crystal, space group, case, observed, functional, remark, result
CdO, "Fm-3m, No. 225", -, volume = 12.95 Å³/atom (diffraction), WC, -, volume per atom 13.0 Å³/atom
Al3PAsSb, "P3m1, No. 156", uniaxial [11-20] strain of +2%, -, GW (G0W0 from PBE), -, theoretical energy gap 0.96 eV
In4PAsSb2, Aem2, -, -, rSCAN, doubtful: it includes the strain energy of another functional's geometry, ΔHf -0.28 eV/atom
MgSiO3, Cm, -, "MgSiO3 (enstatite, Pbca): band gap = 8.8 eV (300 K, normal-incidence specular reflectance)", PBEsol+D3(BJ), -, theoretical minimum vertical band gap 1.311 eV
MoAs, "I41md, No. 109", -, -, LAK, doubtful: it includes the strain energy of another functional's geometry, ΔHf -0.14 eV/atom
CsRbPtCl6, "F-43m, No. 216", under 8 GPa pressure, -, PBEsol, without LO-TO splitting, highest-frequency Γ mode without LO–TO splitting 374 cm^-1
BAs, "P-6m2, No. 187", -, "BAs (cubic, F-43m): Young's modulus = 388 GPa (single crystal); BAs (zinc blende, F-43m): shear modulus = 128 GPa (single crystal, from measured elastic constants)", r2SCAN+rVV10, -, Voigt–Reuss–Hill shear modulus 40.25 GPa; Young's modulus E in the Hill approximation 99.42 GPa; c11 356.4 GPa; c12 100.5 GPa; c13 -0.53 GPa
Cu2BiSb, "P-6m2, No. 187", -, -, BLYP, -, ΔHf 0.20 eV/atom
Sb3B5As8, "Pm, No. 6", -, -, PET-MAD-S 1.6 (machine-learned potential), -, lowest zone-center optical phonon frequency (negative if imaginary) 45.61 cm^-1
Ge2Sb2Se2Te3, "Cm, No. 8", "(001) biaxial strain, ε = -1.2%", -, PBEsol, -, volume per atom 27.5 Å³/atom
ordered Zr0.5Ti0.5Si, "Pmmm, No. 47", under 8 GPa pressure, -, PBEsol, -, theoretical energy gap 0.00 eV
CoRu, "R-3m, No. 166", fixed CoFe cell, -, r2SCAN+rVV10, -, electronic density of states near the Fermi level (within about 0.2 eV) 1.036 states/eV per atom; ⟨vF⟩ 5.043 10⁵ m/s; spin polarization near the Fermi level -24.40 %; maximum atom-resolved spin moment 1.227 μB